DFT results

1. cubic antiperovskite Sr3NBi: evGW0@r²SCAN theoretical widest DOS gap near the Fermi level E_F 0.370 eV, theoretical E_LUMO − E_HOMO 0.370 eV; vs expt.: band gap 0.89 eV (powder, diffuse reflectance)
2. NaAg2SbBr6 (R3): r²SCAN+D3(BJ) theoretical widest DOS gap near the Fermi level E_F 2.619 eV, theoretical E_LUMO − E_HOMO 2.619 eV
3. rhombohedral Ca4IrO6 (R-3c), P_O, doped with 4.17% phosphorus: r2SCAN theoretical widest DOS gap near the Fermi level E_F 1.599 eV, theoretical E_LUMO − E_HOMO 0.172 eV
4. tetragonal NaMgSb (P4/nmm), Te_Sb, sublattice concentration 1/16: HSE06 theoretical widest DOS gap near the Fermi level E_F 1.521 eV, theoretical E_LUMO − E_HOMO 0.000 eV
5. GaN, Bi_Ga, sublattice concentration 1/18: DD-RSH-CAM theoretical widest DOS gap near the Fermi level E_F 2.107 eV, theoretical E_LUMO − E_HOMO 2.107 eV; vs expt.: undoped GaN (hexagonal, P63mc): band gap 3.4 eV
6. Cd2Zn2Se3Te (Pm), neutral Te-on-Zn antisite (site 2 of 4), 32-atom cell: r²SCAN+D4 theoretical widest DOS gap near the Fermi level E_F 0.333 eV, theoretical E_LUMO − E_HOMO 0.333 eV
7. triclinic CaGe2O5, Pt_Ca, sublattice concentration 1/4: evGW0@r²SCAN theoretical widest DOS gap near the Fermi level E_F 3.283 eV, theoretical E_LUMO − E_HOMO 3.283 eV
8. double perovskite Ca3TeO6, Pb_Ca (6-fold site), sublattice concentration 1/12: optPBE-vdW theoretical widest DOS gap near the Fermi level E_F 3.033 eV, theoretical E_LUMO − E_HOMO 3.033 eV
9. spinel TiS2, P_Ti, sublattice concentration 1/16: HSE06 theoretical widest DOS gap near the Fermi level E_F 0.231 eV, theoretical E_LUMO − E_HOMO 0.000 eV; vs expt.: TiS2 (P-3m1): band gap 0.3 eV (give or take 0.1, an indirect gap, at an unstated temperature, by angle-resolved photoemission, on a nearly stoichiometric sample)
10. bixbyite In2O3 (Ia-3), Be_In (site 2 of 2), sublattice concentration 1/16: HSE06 (remark: doubtful) theoretical widest DOS gap near the Fermi level E_F 1.774 eV; vs expt.: undoped In2O3 (cubic bixbyite, Ia-3): band gap 2.9 eV (indirect)
11. monoclinic Rb2Ag2ZrSe2Te2 (C2), neutral V_Se, 36 atoms/cell: HSE06 theoretical widest DOS gap near the Fermi level E_F 2.179 eV, theoretical E_LUMO − E_HOMO 2.179 eV
12. Ta4Co5Sb5 (I-4), Pd substituting for Co (7-fold site), 1 in 10: BEEF-vdW theoretical widest DOS gap near the Fermi level E_F 1.032 eV, theoretical E_LUMO − E_HOMO 0.000 eV
13. MgHg3Zn2S6 (Cm), neutral S vacancy (next to 3 Hg and 1 Zn), 36-atom cell: GW (G₀W₀@r²SCAN) theoretical widest DOS gap near the Fermi level E_F 2.040 eV, theoretical E_LUMO − E_HOMO 2.040 eV
14. rhombohedral AgNCO (R-3): r²SCAN50 theoretical widest DOS gap near the Fermi level E_F 7.500 eV, theoretical E_LUMO − E_HOMO 7.500 eV
15. trigonal GaAlTeSe (P3m1), neutral V_Al (site 3 of 4), 48 atoms/cell: HSE06+D3(BJ) (remark: doubtful) theoretical widest DOS gap near the Fermi level E_F 0.464 eV, net spin magnetic moment per cell 1 μ_B
16. InAl5As5Sb (Cm), neutral H interstitial, 36-atom cell: HSE06 theoretical widest DOS gap near the Fermi level E_F 1.524 eV, theoretical E_LUMO − E_HOMO 0.000 eV
17. rhombohedral CdIn4P4S (R3m): r2SCAN theoretical widest DOS gap near the Fermi level E_F 0.909 eV, theoretical E_LUMO − E_HOMO 0.909 eV
18. monoclinic InGa4AlSb6 (P2): r²SCANh theoretical widest DOS gap near the Fermi level E_F 0.961 eV, theoretical E_LUMO − E_HOMO 0.961 eV
19. rhombohedral Cd3Hg2SeTe4 (R3m), neutral V_Cd (next to 1 Se and 3 Te), 40 atoms/cell: r2SCAN theoretical widest DOS gap near the Fermi level E_F 0.293 eV, theoretical E_LUMO − E_HOMO 0.000 eV
20. cubic double perovskite Ba2UZnO6: DD-RSH-CAM theoretical widest DOS gap near the Fermi level E_F 5.301 eV, theoretical E_LUMO − E_HOMO 5.301 eV
21. rhombohedral RbAu3Si (R3), Pb_Si, sublattice concentration 1/7: HSE06 theoretical widest DOS gap near the Fermi level E_F 0.265 eV, theoretical E_LUMO − E_HOMO 0.265 eV
22. orthorhombic MgZn3Si2O8 (Imm2), neutral V_O (next to 1 Mg, 2 Si and 1 Zn), 28 atoms/cell: GW (G₀W₀@r²SCAN) theoretical widest DOS gap near the Fermi level E_F 3.681 eV, theoretical E_LUMO − E_HOMO 3.681 eV
23. chalcopyrite CuAlS2, Ti_Al, sublattice concentration 1/8: HSE06 (remark: doubtful) theoretical widest DOS gap near the Fermi level E_F 2.096 eV; vs expt.: undoped CuAlS2 (I-42d): band gap 3.49 eV (300 K, optical)
24. orthorhombic Cu2CdSnS2Se2 (Fmm2), I_Se, sublattice concentration 1/8: AK13 theoretical widest DOS gap near the Fermi level E_F 0.828 eV, theoretical E_LUMO − E_HOMO 0.000 eV
25. cubic Hf3TiO8 (P-43m): r2SCAN theoretical widest DOS gap near the Fermi level E_F 3.871 eV, theoretical E_LUMO − E_HOMO 3.871 eV
26. beta-TaNO (P2_1/c), Cr_Ta, sublattice concentration 1/8: HSE06 theoretical widest DOS gap near the Fermi level E_F 1.300 eV, theoretical E_LUMO − E_HOMO 1.300 eV, net spin magnetic moment per cell 1 μ_B, maximum local spin moment 1.420 μ_B; vs expt.: undoped TaNO (P21/c): band gap 2.4 eV (powder, metal-loaded photocatalyst)
27. monoclinic MgCd4Zn3S8 (Cm), Cu_Cd (site 3 of 4), doped with 12.5% copper: HSE06 theoretical widest DOS gap near the Fermi level E_F 2.285 eV, theoretical E_LUMO − E_HOMO 0.000 eV
28. HgZn2Se3 (P3m1): PBE0-1/3 theoretical widest DOS gap near the Fermi level E_F 2.040 eV, theoretical E_LUMO − E_HOMO 2.040 eV
29. weberite-type Ag2ZnAlF7: vdW-DF-C09 theoretical widest DOS gap near the Fermi level E_F 1.704 eV, theoretical E_LUMO − E_HOMO 1.704 eV
30. triclinic Ni6V6O19Cl2 (P1), well-separated dopants: r²SCAN+rVV10 theoretical widest DOS gap near the Fermi level E_F 0.947 eV, theoretical E_LUMO − E_HOMO 0.191 eV
31. monoclinic GaAl4PAs4 (Cm), Si_As (next to 3 Al and 1 Ga), sublattice concentration 1/20: LDA theoretical widest DOS gap near the Fermi level E_F 1.315 eV, theoretical E_LUMO − E_HOMO 0.000 eV
32. hexagonal InGaO3 (P63/mmc): MS2 theoretical widest DOS gap near the Fermi level E_F 1.757 eV, theoretical E_LUMO − E_HOMO 1.757 eV; vs expt.: InGaO3 (β-Ga2O3 type, C2/m): band gap 3.3 eV (approximate)